Computed values

Crystal & Space group & Case & Method & Remark & Result & expt. \\
\hline
WNbS$_{2}$Te$_{2}$ & Cm & - & r²SCAN+D3(BJ) & - & ΔE$_{f}$ -0.68 eV/atom & - \\
ZnTe (110) surface & F$\bar{4}$3m & 17.2 Å thick layer & HSE06 & - & E$_{vac}$ − E$_{VBM}$ 5.63 eV & ionisation energy = 5.75 eV ((110) face) \\
Hf2CN & R-3m & (11-20) surface, 8.0 Å film & PBEsol & - & theoretical band-gap energy 0.00 eV & - \\
Ge$_{3}$C$_{2}$S$_{2}$ & P3 & neutral Ge vacancy defect (VGe) (3-fold site), calculated in a cell of 28 atoms & PBEsol & doubtful: the cells may differ in a second way, such as a distortion that only some of them made, so their differences needn't come from the stated change & electronic DOS in a window of about ±0.4 eV centered on the Fermi energy 0.022 states/eV per atom & - \\
LuOF & R-3m & (0001) surface, 12.4 Å film & PBEsol+D3(BJ) & - & EA 1.85 eV & - \\
ScGaAlInO6 & R3 & Zr substituting for Sc, 1 in 4 & MACE-MPA-0 (machine-learned potential) & - & ΔE$_{sub}$ 0.36 eV & - \\
SnGeSi$_{2}$O$_{8}$ & P3 & - & PBEsol & - & conduction-band effective mass 0.57 mₑ & - \\
AlAuO$_{2}$ & R$\bar{3}$m & neutral antisite Al on the Au sublattice (AlAu), calculated in a cell of 28 atoms & PBEsol & - & mean outward NN displacement Δr around the defect -0.079 Å; maximum host-atom displacement Δr$_{max}$ 0.079 Å & - \\
rock-salt CaSe (110) surface & - & 6.3 Å thick layer & HSE06 & - & theoretical minimum vertical band gap 1.978 eV & bulk CaSe (Fm-3m): smallest direct gap = 4.9 eV \\
PbGeCSi & P3m1 & - & LDA & - & C$_{33}$ 230.7 GPa; C$_{44}$ 43.43 GPa; Poisson's ratio (Voigt–Reuss–Hill average) 0.232; polycrystalline P-wave velocity 4.907 km/s; transverse acoustic velocity v$_{T}$ in polycrystalline form 2.900 km/s; Debye characteristic temperature from elastic data 360.8 K & - \\
Bi$_{2}$Ca$_{12}$PSb$_{3}$O$_{3}$ & Fmm2 & - & PBEsol & - & average volume per atom 24.5 Å³ per atom & - \\
Cu$_{2}$OSe & P$\bar{4}$m2 & H atom occupying an O lattice site (HO), doped with 25% hydrogen, biaxially strained by -1.6% in the ordered crystal's own (001) plane & PBE & - & lattice parameter a 3.200 Å; length of lattice vector c 5.940 Å; ⟨d⟩ from the doped site to its 4 NNs 1.834 Å; ΔV$_{atom}$/V$_{atom}$ -0.462 % & - \\
SnSi$_{3}$C$_{4}$ & P$\bar{4}$3m & Ga atom occupying a Sn lattice site (GaSn), substitution level 1/8 & MACE-MPA-0 (machine-learned potential) & - & ΔE$_{sub}$ -1.66 eV & - \\
Bi$_{4}$AsTe$_{4}$I (010) surface & C2/m & 6.5 Å thick layer & LDA & - & E$_{vac}$ − E$_{VBM}$ 5.12 eV & - \\
ZnSiAsSb & R3m & - & PBEsol & - & electronic DOS in a window of about ±0.2 eV centered on the Fermi energy 0.059 states/eV per atom & - \\
GeSb$_{2}$Se$_{4}$ & R3m & neutral Ge vacancy defect (VGe), calculated in a cell of 28 atoms & rev-vdW-DF2 & - & mean outward NN displacement Δr around the defect -0.004 Å; maximum host-atom displacement Δr$_{max}$ 0.210 Å & - \\